Calculated properties

formula & space group & case & observed & theory & remark & bulk modulus [GPa] \\
\hline
cubic Sn3N4 (tritin tetranitride) & I-43d, no. 220 & - & Sn3N4 (Fd-3m): bulk modulus 158 GPa (powder, high-pressure X-ray diffraction in argon) & MACE-MPA-0 (machine-learned potential) & - & 111 \\
fluorite-type cobalt disilicide & - & - & CoSi2 (Fm-3m): bulk modulus 158 GPa (298 K, 660 Å film on Si(100), from fitted C11 and C12, Brillouin scattering) & PET-OMat-S (machine-learned potential) & - & 178 \\
alpha-GeTe & R3m & - & bulk modulus 49.9 GPa & MACE-MPA-0 (machine-learned potential) & - & 31 \\
KVTe2 & R3m & - & - & SevenNet-0 (machine-learned potential) & - & 34 \\
cubic TiTaRu2 & Fm-3m, no. 225 & - & - & DFT (r2SCAN) & - & 251 \\
InGaN2 & P4/mmm & - & - & DFT (PBEsol) & - & 193 \\
trigonal NiCo2Si2 & P3m1, no. 156 & - & - & MACE-MPA-0 (machine-learned potential) & - & 193 \\
rhombohedral Nb2CB & R-3m, no. 166 & - & - & SevenNet-l3i5 (machine-learned potential) & - & 289 \\
Ni (nickel) & - & - & bulk modulus 188 GPa (fcc, 0 K) & EAM (force field) & - & 187 \\
CsRbZrI6 & F-43m & - & - & DFT (PBE) & - & 8 \\
CrMoN2 & P4/mmm & - & - & DFT (PBE) & doubtful & 274 \\
orthorhombic MgMnSeTe & Pmm2, no. 25 & - & - & PET-OMat-S (machine-learned potential) & not the ground state & 41 \\
orthorhombic In2PAs & Ima2, no. 46 & - & - & GFN1-xTB (tight binding) & - & 60 \\
trigonal InAl2N3 & P3m1, no. 156 & with the lattice vectors of GaAl2N3 & - & DFT (PBEsol) & - & 268 \\
LiInCo4Se8 & F-43m & - & - & DFT (r2SCAN) & - & 78 \\
double perovskite cesium sodium lanthanum chloride & - & - & - & RPBE & - & 18 \\
monoclinic TaNb3P4 & C2, no. 5 & - & - & DFT (PBEsol) & - & 207 \\
orthorhombic Cd2HgS2Se & Imm2, no. 44 & - & - & DFT (PBEsol) & - & 58 \\
Zn3SeTe2 & P3m1 & - & - & SevenNet-0 (machine-learned potential) & - & 46 \\
monoclinic PdPt3SiGe3 & Pm, no. 6 & - & - & MACE-MPA-0 (machine-learned potential) & - & 144 \\
rhombohedral ScBiMn2O6 & R3, no. 146 & - & - & PET-OMat-S (machine-learned potential) & - & 126 \\
W (wolfram) & - & - & bulk modulus 311 GPa (293 K) & DFT (PBE) & - & 305 \\
orthorhombic In4PSb3 & Pmm2, no. 25 & - & - & DFT (PBEsol) & - & 47 \\
monoclinic Zn2GeP2I2 & C2, no. 5 & - & - & PET-OMat-S+D3(BJ) (machine-learned potential) & - & 31 \\